- Sn4As3S (Cmmm), neutral As vacancy (site 1 of 2), 32-atom cell: HSE06 density of states N(E) averaged over approximately EF ± 0.4 eV 0.313 states/eV per atom
- Sr2Pt2Sb3As (Amm2, #38): PBEsol density of states N(E) averaged over approximately EF ± 0.4 eV 0.363 states/eV per atom
- Ba5Ca (Amm2), neutral Ba-on-Ca antisite, 36-atom cell, Ca-rich: PET-OMat-S (machine-learned potential) energy of formation -0.11 eV
- γ-TiAl (P4/mmm, #123), Rh_{Ti} defect, site fraction 1/16: r2SCAN lattice constant a 2.808 Å, length of lattice vector c 4.033 Å, average distance from the dopant site to its 12 nearest neighbors 2.791 Å, ΔV_atom/V_atom -0.979 %
- Ru2IrO6 (P-3m1): SevenNet-l3i5 (machine-learned potential) ΔHf -0.72 eV atom⁻¹
- Hf4Rh3Zn (I4/mmm): r2SCAN lattice constant a 4.636 Å, length of lattice vector c 13.09 Å, D_calc 12.84 g/cm3, avg. NN distance rNN 2.731 Å, minimum interatomic distance 2.694 Å
- Sc2Ir3Zn (P-3m1), (10-10) surface, 11.5 Å film: HSE06 density of states N(E) averaged over approximately EF ± 0.2 eV 0.363 states/eV per atom
- WSn3S4Se4 (R3m), Cl substituting for S (next to 3 Sn), 1 in 8: LDA+SOC (remark: doubtful: the average over energy may be far from the value at the Fermi level itself, and can even change the other way) density of states N(E) averaged over approximately EF ± 0.4 eV 0.369 states/eV per atom
- Y2HfIr3 (P4/mmm, #123), Pt_{Ir} defect (12-fold site), site fraction 1/27: r2SCAN lattice constant a 3.258 Å, length of lattice vector c 10.81 Å, average distance from the dopant site to its 12 nearest neighbors 3.057 Å, ΔV_atom/V_atom 0.167 %
- orthorhombic IrSi(110) surface, 5.6 Å thick film: PBEsol density of states N(E) averaged over approximately EF ± 0.2 eV 0.607 states/eV per atom
- PdSO4 (C2/c, #15), H_{O} defect (site 2 of 2), site fraction 1/32: WC (remark: doubtful: it includes the strain energy of another functional's geometry) substitution energy E_sub 2.48 eV
- Pd2Si (P31m), In substituting for Si (site 2 of 2), 1 in 9: LDA (remark: doubtful: it includes the strain energy of another functional's geometry) substitution energy E_sub 0.80 eV
- MgGaAs (C2, #5): r2SCAN minimum interatomic distance 2.479 Å
- Co3Ni3Cu(0001) surface (P6_3/m, #176), 10.0 Å thick film: HSE06 theoretical energy gap 0.00 eV
- InGa2AlP4(11-20) surface (P3m1, #156), 7.8 Å thick film: HISS (remark: doubtful: it includes the strain energy of another functional's geometry) γ_surf 0.77 J/m²
- Hf3ZrS2Se6 (P3m1, #156), P_{S} defect (site 1 of 2), site fraction 1/8: HSE06+D3(BJ) (remark: doubtful: it includes the strain energy of another functional's geometry) substitution energy E_sub 3.00 eV
- GdSI (Pmmn, #59), isolated sheet, 1-layer: HSEsol electron band mass 0.52 m_e
- Fe7Ga3(100) surface (C2/m, #12), 12.7 Å thick film: HSE06 density of states N(E) averaged over approximately EF ± 0.2 eV 0.397 states/eV per atom, DOS spin polarization near EF -30.68 %, highest spin magnetic moment among all atomic sites 3.220 Bohr magnetons
- TaNb2Ge2(100) surface (P4/mbm, #127), 10.2 Å thick film: WC (remark: doubtful: it includes the strain energy of another functional's geometry) γ_surf 2.33 J/m²
- Mg2Cd4SeTe5 (Pmm2, #25), neutral V_{Te} defect (site 4 of 5), 24 atoms per supercell: r2SCAN+rVV10 theoretical maximum gap around the Fermi energy 1.485 eV, theoretical ε(lowest unoccupied) − ε(highest occupied) 1.485 eV
- LaYAl2 (Fm-3m, #225), neutral Y_{La} defect, pure-element reservoirs, 32-atom supercell: OFR2 (remark: doubtful: it includes the strain energy of another functional's geometry) energy of formation 0.08 eV
- BaGeAs2O8 (C2/m), neutral Ge interstitial, 36-atom cell: HSE06 theoretical maximum gap around the Fermi energy 3.347 eV, theoretical ε(lowest unoccupied) − ε(highest occupied) 3.347 eV
- RuNiCu2 (R3m), (11-20) surface, 5.1 Å film: PBEsol γ_surf 2.45 J/m²
- Au3CuIn2Sn6 (P-3m1), (10-10) surface, 11.4 Å film: PET-MAD-S 1.6 (machine-learned potential) γ_surf 0.62 J/m²
- Sc2NS(11-20) surface (P6_3/mmc, #194), 8.3 Å thick film: HSE06 theoretical energy gap 0.00 eV
- Ba4Ga (I4/m): PET-MAD-S 1.6 (machine-learned potential) incompressibility 13 GPa
- TiRuCoAl (F-43m), (110) surface, 10.4 Å film: LDA vacuum work function 4.75 eV
- Mg8In3(100) surface (C2/m, #12), 14.4 Å thick film: TM density of states N(E) averaged over approximately EF ± 0.2 eV 0.432 states/eV per atom
- ordered Cd0.25Zn0.75O (Pmm2, #25): PBEsol+U theoretical maximum gap around the Fermi energy 0.350 eV, theoretical ε(lowest unoccupied) − ε(highest occupied) 0.350 eV [expt.: Cd0.25Zn0.75O (alloy, P63mc): band gap = 2.46 eV (film, near-band-edge luminescence)]
- In4GaAlSb6 (Pmm2, #25), Cd_{In} defect (site 2 of 4), site fraction 1/8: PBEsol density of states N(E) averaged over approximately EF ± 0.4 eV 0.418 states/eV per atom
- Ta2Rh2In, thin (001)-oriented layer, thickness ≈ 8 Å, indices referred to the ordered cell, V substituted for the outermost Ta: HSE06 density of states N(E) averaged over approximately EF ± 0.2 eV 0.502 states/eV per atom, DOS spin polarization near EF 59.12 %, highest spin magnetic moment among all atomic sites 2.143 Bohr magnetons
- Sc3TiIr4(110) surface (P4/mmm, #123), 10.9 Å thick film: HSE06 density of states N(E) averaged over approximately EF ± 0.2 eV 0.481 states/eV per atom